When the (0 0 1) CaMnO3 surface [No. 62] is calculated with r²SCAN, the γ_surf is 1.4 J m-2. When Mg3Hg2Se5 [Imm2] is calculated with HSE06, the calculated direct band gap is 1.82 eV and the calculated fundamental gap including spin–orbit effects is 1.73 eV. When Na3Cu2FeO6 [No. 12] is calculated with HSE06 (remark: without scattering by spins), the κL along a at 300 K (HSE06, BTE) is 9.55 W/(m·K), the HSE06 phonon thermal conductivity in the b direction at 300 K from Boltzmann transport theory is 15.34 W/(m·K), the component of the lattice thermal conductivity tensor along c at 300 K (DFT-HSE06, BTE) is 8.91 W/(m·K), the average lattice thermal conductivity without isotope scattering at 300 K from the Boltzmann transport equation using HSE06 is 11.98 W/(m·K) and the lattice thermal conductivity along the most conductive direction at 300 K from the Boltzmann transport equation with HSE06 is 15.34 W/(m·K). When Ca2MnWO6 [No. 14] is calculated with r2SCAN+U, the mass per unit volume is 5.72 g/cc and the signed distance to the hull of all other phases (positive above) is -17 meV per atom. We ran r2SCAN+U on CaCu3O4 [No. 223] and found that its V/N is 11 A^3/atom. When NaTl2MoF6 [No. 225] is calculated with HSE06 with independent particles, at long wavelengths, the long-wavelength birefringence in the independent-particle approximation with HSE06 bands is 0.000 and the long-wavelength refractive index (HSE06-IPA) is 1.73. We ran HSE06+D3 on ZrP2O6F2 [No. 164] and found that its calculated band gap is 6.1 eV. We ran r²SCAN on Ca3Pd2Ga2 [No. 57] and found that its E_form is -0.7 eV per atom. When Ba2TiSi2O8 (P4bm) is measured, the shear modulus is 43.3 GPa (fresnoite, 298 K, isotropic average). When fresnoite (Ba2TiSi2O8) is calculated with PBEsol, the shear modulus G is 33 GPa and the Young's modulus (Y) is 88 GPa. We ran r2SCAN with independent particles and HSE06's gap, where absorption reaches 1 per μm on Ca3In2O6 [No. 55] and found that its absorption onset (α = 1 μm⁻¹) is 3.65 eV. In experiments on Cu3(PO4)2 (P-1), the volume is 10.82 Å³/atom (diffraction). When Cu3(PO4)2 [P-1] is calculated with r2SCAN+U, the V/N is 11 A^3/atom. When BaSnSb2 [No. 11] is calculated with r2SCAN+rVV10, the T_vis (daylight, 10 nm thick film) is 18 %, the −Re(ε)/Im(ε) at a wavelength of 1550 nm is 0.00, the R(1550 nm) is 48 % and the polarization-dependent reflectance difference (1550 nm) is 25 points. We ran r²SCAN on the (1 1 0) BaCuTeF surface [No. 129] and found that its γ_surf is 0.5 J m-2. We ran anisotropic Eliashberg theory in r2SCAN on Sc8GaS4 [No. 87] and found that its superconducting transition temperature from anisotropic Eliashberg theory in r2SCAN, including any correction for spin-orbit coupling is 0.0 K. We ran r²SCAN on Ba6RhPt2 [No. 58] and found that its V/N is 43 A^3/atom. We ran r²SCAN on Ge2Te3 [No. 12] and found that its E_form is 0.0 eV per atom. We ran HSE06 on AgMgGaTe3 [No. 8] and found that its calculated direct band gap is 1.04 eV, its mass per unit volume is 5.06 g/cc and its signed distance to the hull of all other phases (positive above) is 27 meV per atom. When Zr2Mo2C3 [No. 12] is calculated with r²SCAN, the shear modulus G is 116 GPa and the Young's modulus (Y) is 295 GPa. When Sr2La2O5 [No. 15] is calculated with r²SCAN, the mass per unit volume is 5.62 g/cc and the E_coh per atom is 6.16 eV per atom. We ran r2SCAN+rVV10 on V7Ge [Pm-3] and found that its magnetic moment per atom is 0.0 μ_B/atom. When Ag2ZnSiSe3S [No. 8] is calculated with r²SCAN, the largest eigenvalue of κ_lat (r2SCAN, phonon BTE, T = 300 K) is 0.80 W/(m·K). When InB3O6 [No. 5] is calculated with r2SCANh, the E_form is -2.4 eV per atom. When BaCr2(P2O7)2 [No. 2] is calculated with Boltzmann equation in r2SCAN+U, the wave-like tunneling fraction of the lattice thermal conductivity at 600 K from the Boltzmann transport equation with r2SCAN+U is 18.96 % and the mean relative phonon linewidth at 600 K (BTE, r2SCAN+U) is 2.50 %. When Hf6PtC4 [No. 12] is calculated with HSE06, the mass per unit volume is 12.89 g/cc and the signed distance to the hull of all other phases (positive above) is 173 meV per atom.